Crystal, Symmetry, System, Functional, Remark, Result, experiment
sinoite (Si2N2O), -, -0.8% biaxial strain in the (100) plane, evGW0@PBEsol, -, calculated bandgap energy 7.35 eV, -
ordered Cs0.5K0.5NbO3, R3m, -, HSE, -, calculated Eg (direct) 4.246 eV, -
ordered BaMgAl2.5Ga0.5, C222, -, MACE-MPA-0 (machine-learned potential), -, isotropic shear modulus μ (Hill approximation) 25.00 GPa; VRH-averaged elastic modulus E 62.16 GPa; highest Γ-point phonon frequency of the simulation cell 292.0 1/cm; ΔH_mix relative to BaMgGa3 (I-4m2) and BaMgAl3 (I-4m2) 13.17 meV atom⁻¹; Poisson's ratio (Voigt–Reuss–Hill average) 0.243; longitudinal wave speed cL in a polycrystal 4.598 km/s, -
cubic BaFeO3, -, +2.4% biaxial strain in the (111) plane, HISS, -, volume per atom 12.6 Å³ per atom, "unstrained BaFeO3 (R3m): volume = 13.08 Å³/atom (293 K, diffraction)"
Ir4Cu3, R3, at 5 GPa, LDA, -, "near-Fermi-level density of states (DOS, window half-width ≈ 0.2 eV) 0.955 states/eV per atom", -
ordered CdSiP1.5Sb0.5, C2, -, r²SCAN, -, density 4.425 g/cm³; nearest-neighbor distance averaged over all atoms 2.372 angstrom; lattice parameter a 12.18 angstrom; b lattice parameter 5.809 angstrom; unit cell dimension c 5.922 angstrom; angle between the a and c axes of the conventional cell 117.4 degrees, -
MnCoNi4, Pmm2, -, PET-OMat-S (machine-learned potential), -, incompressibility 96 GPa, -
Ta2Re2S7Se, P3m1, -, r²SCAN, -, net spin moment 0.19 Bohr magnetons per atom, -
ordered Sc0.25Al0.75N, Amm2, at 2 GPa, LAK, -, volume per atom 11.5 Å³ per atom, -
RbNaS, P4/nmm, "+1% uniaxial strain along [001], other dimensions held", LDA, -, calculated Eg (direct) 2.401 eV, -
ordered Sn0.8Ge0.1Si0.1, I-4, -, PET-OMAD-S (machine-learned potential), without LO-TO splitting, highest-frequency Γ mode without LO–TO splitting 312 1/cm, -
Ti3Co2Cu, P4/mmm, +3% biaxial strain in the (001) plane, PBEsol+DMFT, -, largest screened d-shell local moment in the paramagnetic phase 0.436 μ_B; largest instantaneous d-shell moment m_inst 1.658 μ_B; quasiparticle mass enhancement 1/Z 1.502, -
ordered AlP0.25As0.75, P-4m2, -, GGA-PBEsol, -, electron effective mass 0.30 mₑ, -
HfSeH2, R3m, -, r2SCAN+SOC, -, volume per atom 11.9 Å³ per atom, -
Au2Ag3, C2/m, -, LDA, -, "near-Fermi-level density of states (DOS, window half-width ≈ 0.2 eV) 0.247 states/eV per atom", -
In4Al4NAs7, R3m, at 3 GPa, MACE-MPA-0+D3(BJ) (machine-learned potential), -, volume per atom 22.8 Å³ per atom, -